Computed values

- SiO2 in C2/c, +1.6% biaxial strain in the (010) plane: hybrid DFT (HSE06) computed VBM–CBM gap 7.2 eV; vs experiment: unstrained SiO2 (α-quartz, P3121): band gap = 8.9 eV
- ScTaO4 (scandium orthotantalate) in C2/c, cell parameters taken from YTaO4: DFT (LDA) computed VBM–CBM gap 3.4 eV
- Ba2ZrPbO6 in Fm-3m, +1% (111) biaxial strain: DFT-PBEsol computed VBM–CBM gap 2.2 eV
- Li2MgZrO4 in I-4m2, -0.8% [001] uniaxial strain: PBE0 computed VBM–CBM gap 5.5 eV
- MgS2 in R-3m: r2SCAN+D4 computed VBM–CBM gap 1.4 eV
- MgCdSn2O6 in R3, -1% [1-100] uniaxial strain: DFT-PBEsol computed VBM–CBM gap 1.7 eV
- Al2B3N5 in Cm, -4.5% (001) biaxial strain: DFT (LDA) computed VBM–CBM gap 2.0 eV
- CSi3 in P3m1, +2.4% (0001) biaxial strain: TPSS computed VBM–CBM gap 0.0 eV
- GaB2N3 in P-6m2: HSEsol computed VBM–CBM gap 0.0 eV
- CaBaSn2O6 in P4/mmm: DFT-PBEsol computed VBM–CBM gap 1.2 eV
- SnSi7C8 in Pm, +1.5% (001) biaxial strain: HSE06@PBE computed VBM–CBM gap 2.6 eV
- Sr2SnGeF8 in P4mm, cell parameters taken from Ba2SnGeF8: rVV10 computed VBM–CBM gap 3.8 eV
- HfZrGe2O8 in I-4, -1% [110] uniaxial strain: HSE06@PBE computed VBM–CBM gap 5.9 eV
- Rb2Ni3S4 in Fmmm, under uniaxial strain of -2.25% in the [010] direction, other dimensions fixed: hybrid DFT (HSE06) computed VBM–CBM gap 2.2 eV
- hexagonal Ge2Sb2Te5 in P-3m1, -1% uniaxial strain along [1-100]: rev-vdW-DF2 computed VBM–CBM gap 0.2 eV; vs experiment: unstrained Ge2Sb2Te5 (hexagonal, P-3m1): optical gap = 0.5 eV
- Mo3ReS8 in P-6m2, under 3 GPa pressure: r2SCAN+D3(BJ)-ATM computed VBM–CBM gap 0.0 eV
- cotunnite-type calcium dihydride, [001], [100] shear strain component = +2.25%: DFT-PBE computed VBM–CBM gap 3.0 eV
- GaCl3, sheet: DFT (LDA) computed VBM–CBM gap 3.9 eV
- Ca2CoO2Cl2 in I4/mmm: DFT-PBEsol computed VBM–CBM gap 0.0 eV
- CoNiTi2O6 in R3: DFT (LDA) (remark: not the ground state) computed VBM–CBM gap 0.0 eV
- TaNb3S8 in P-6m2: optB88-vdW computed VBM–CBM gap 0.0 eV
- ScGaAl2O6 in R3: GW (G0W0 from PBE) computed VBM–CBM gap 6.2 eV
- V3B4 in Immm: DFT-PBEsol computed VBM–CBM gap 0.0 eV
- rutile GeO2 in P42/mnm, +0.5% biaxial strain in the (001) plane: GW (G0W0 from PBE) computed VBM–CBM gap 3.6 eV; vs experiment: unstrained GeO2 (rutile, P42/mnm): band gap = 4.68 eV (10 K, optical absorption)